## trigonal BaGe2 (barium digermanide) in No. 164
SCAN results
density of states within about 0.2 eV of the Fermi level: 0.120 states/eV per atom

## trigonal Cu2HfAs2 (copper hafnium arsenide) in No. 164
PET-OMat-S (machine-learned potential) results
elastic constant C44: 31.25 GPa
Poisson's ratio (Hill average): 0.343
longitudinal speed of sound in a polycrystal: 4.360 km/s
transverse speed of sound in a polycrystal: 2.129 km/s
elastic Debye temperature: 275.6 K

## orthorhombic Hf2AlN3 (hafnium aluminum nitride) in No. 71
r2SCAN results
volume: 10.7 Å³/atom

## trigonal Ti-W-Au compound TiWAu in No. 164
r2SCAN results
resistivity times mean free path, ρλ (along c): 9.551 10⁻¹⁶ Ω m²

## tetragonal CdAt2 in No. 137
RS-DDH results
calculated smallest direct gap: 2.557 eV

## tetragonal HfGe2N4 in No. 122
DD-r2SCANH results
calculated band gap: 4.13 eV

## hexagonal KLiSe (potassium lithium selenide) in No. 187
RPA@r2SCAN results
energy of formation: -1.35 eV/atom

## orthorhombic NaScSeTe in No. 24
HSE06+BSE results
binding energy of the lowest direct exciton: 0.457 eV
energy of the lowest bright exciton: 2.522 eV

## monoclinic ScBi2AsSe4Te2 in No. 8
LDA results
remark: doubtful: it includes the strain energy of another functional's geometry
energy of formation: -0.50 eV/atom

## monoclinic GaAl3AsP2Sb in No. 8
HSE06 results
highest zone-centre vibration of the computed cell: 408.5 cm⁻¹
energy of mixing from GaAl3P3Sb and GaAl3As3Sb in the R3m structure: 2.927 meV/atom

## rhombohedral Nb-Cr-Mo compound Nb2Cr3Mo in No. 166, (0001) plane strained biaxially by -1%
r2SCAN results
lowest optical phonon at the zone centre (negative if imaginary): 158.7 cm⁻¹

## TiRu5 in Cmmm
LDA results
remark: doubtful: it includes the strain energy of another functional's geometry
energy of formation: -0.08 eV/atom

## monoclinic ordered Zn0.5Hg0.5Se in No. 8, uniaxial [001] strain of +2%
r2SCAN results
longest distance from Se to its first shell of neighbours: 2.681 Å
mean transverse strain: -0.672 %

## Mg2V2O7 in C2/m
optB86b-vdW+U results
volume: 12.3 Å³/atom
experiment: Mg2V2O7 (P-1): volume 12.13 Å³/atom (diffraction)

## RbMg4Sb3 in P4/mmm, at 2 GPa
r2SCAN results
volume: 29.2 Å³/atom

## alpha-magnesium sesquicarbide, (001) plane strained biaxially by -3.6%
HSE06 results
volume: 12.0 Å³/atom